First-principles data

compound; symmetry; case; functional; remark; result; lab value
alpha-VSr2O4; No. 139; -; GGA-PBE; -; "a-axis lattice constant 3.830 angstrom; cell length c 12.78 angstrom; mass density 5.139 g/cm^3; mean NN distance 2.113 angstrom; minimum distance between any two atoms 1.915 angstrom"; a = 3.837, c = 12.543 Å (powder, 280 K, high-resolution synchrotron XRD)
Ga2AlLi3O6; No. 12; -; GGA-PBE; -; cell volume per atom 9.0 Å3/atom; -
GeC3Si16; P1; -; SevenNet-l3i5 (machine-learned potential); -; cell volume per atom 17.1 Å3/atom; -
Hf2ZrSe5Te; -; neutral Zr-on-Se antisite (site 4 of 5) in a sheet, 27-atom cell, from the pure elements; GGA-PBE; doubtful: it includes the strain energy of another functional's geometry; formation enthalpy 4.23 eV; -
Cs2SiAsP; Ima2; neutral P-on-Si antisite, 30-atom cell; GGA-PBEsol; -; "total spin magnetic moment of the cell 0.986 μ_B; highest spin magnetic moment among all atomic sites 0.078 μ_B"; -
Zn8Se3STe4; No. 119; -; PBE+D4; -; "hole conductivity effective mass (directional harmonic mean) 0.202 mₑ; E_mix (ref. Zn2SeTe and Zn2STe, both P-4m2) 2.270 meV atom⁻¹"; -
SnZrSr2O6; No. 123; -; MACE-MPA-0 (machine-learned potential); -; cell volume per atom 14.3 Å3/atom; -
Cu2As; No. 129; (100) surface, 5.6 Å film; GGA-PBE; -; workfunction 4.73 eV; -
TiSi; -; (001) film, about 10 Å thick, with Pt for the outermost Si; GGA-PBE; -; workfunction 4.39 eV; -
alpha-zirconium; -; neutral monovacancy (VZr), 36-atom cell, from the pure elements; PET-OMat-S (machine-learned potential); -; formation enthalpy 2.28 eV; Zr (β (bcc), Im-3m): vacancy formation energy 1.75 eV
Zn2SSe; Cm; (010) surface, 7.8 Å film; DFT-LDA; doubtful: it includes the strain energy of another functional's geometry; E_surf 0.59 J/m^2; -
W3MoS2Se6; Pm; -; GLLB-SC; -; "calculated widest band gap in the vicinity of the Fermi level 1.237 eV; calculated highest occupied to lowest unoccupied eigenvalue gap 1.237 eV"; -
SnSTe; P3m1; Ga substituting for Sn (site 2 of 4), 25% Ga; PBE+D2; -; DOS within ~0.4 eV of EF 0.369 states/eV per atom; -
Sn2GeSi; P3m1; neutral Sn vacancy (site 3 of 4), 32-atom cell; DFT-LDA; -; DOS within ~0.4 eV of EF 0.252 states/eV per atom; -
AlGa3P2As2; No. 8; (010) surface, 9.8 Å film; GGA-PBEsol; -; IP 5.22 eV; -
In4TeSe2S; No. 156; neutral vacancy on the Se sublattice (VSe) (site 2 of 2), 32-atom cell; PBE+D3(BJ); -; "calculated widest band gap in the vicinity of the Fermi level 0.208 eV; calculated highest occupied to lowest unoccupied eigenvalue gap 0.208 eV"; -
WTaS2Se2; No. 156; -; rev-vdW-DF2; -; DOS within ~0.4 eV of EF 0.374 states/eV per atom; -
Sn2GeS2Se4; -; atomically thin sheet; GGA-PBE; doubtful; electron affinity 5.08 eV; -
Sn3Hg; No. 194; (0001) surface, 11.0 Å film; GGA-PBEsol; -; workfunction 4.27 eV; -
ScAlN2; P4/mmm; neutral Sc vacancy, 32-atom cell; r2SCAN meta-GGA; -; "mean radial displacement of the defect's first coordination shell (positive outward) 0.042 angstrom; maximum host-atom displacement Δr_max 0.074 angstrom"; -
Co4NbTa; No. 216; Mo replacing Nb (MoNb), 1 in 4; GGA-PBEsol; -; ΔE_sub 0.55 eV; -
W3NbC4; No. 44; (100) surface, 5.9 Å film; GGA-PBE; -; workfunction 4.34 eV; -
diarsenic tritelluride (As2Te3); No. 12; atomically thin sheet, 1 layer; HSE06 hybrid DFT; -; calculated band gap 1.01 eV; bulk As2Te3 (C2/m): band gap 0.43 eV
Ge2Sb2Se2S3; No. 8; -; DFT-LDA; -; E_form -0.27 eV atom⁻¹; -
hexagonal molybdenum monophosphide; -; (11-20) surface, 9.6 Å film; DFT-LDA; -; E_surf 2.85 J/m^2; -
Cr2AsSb; P-6m2; (11-20) surface, 5.7 Å film; GGA-PBE; -; "DOS within ~0.2 eV of EF 0.556 states/eV per atom; spin polarization near EF 55.47 %; highest spin magnetic moment among all atomic sites 3.263 μ_B"; -
rock-salt strontium monosulfide; -; (001) surface, 12.1 Å film; DFT-LDA; -; electron affinity 2.05 eV; -
WMnSi2; No. 38; -; GGA-PBEsol; -; "a-axis lattice constant 3.971 angstrom; b 3.012 angstrom; cell length c 8.662 angstrom; mass density 9.454 g/cm^3; mean NN distance 2.391 angstrom; minimum distance between any two atoms 2.360 angstrom"; -
tetragonal rutile vanadium(IV) oxide; -; -; WC; -; magnetic moment per atom 0.33 μB per atom; -
VTiSi4; No. 38; -; revPBE; -; cell volume per atom 13.9 Å3/atom; -
TiZr2HfO8; No. 65; (010) surface, 10.3 Å film; GGA-PBE; -; IP 6.80 eV; -
Cu2CdSnTe2S2; Fmm2; -; HSE06 hybrid DFT; -; calculated band gap 0.53 eV; -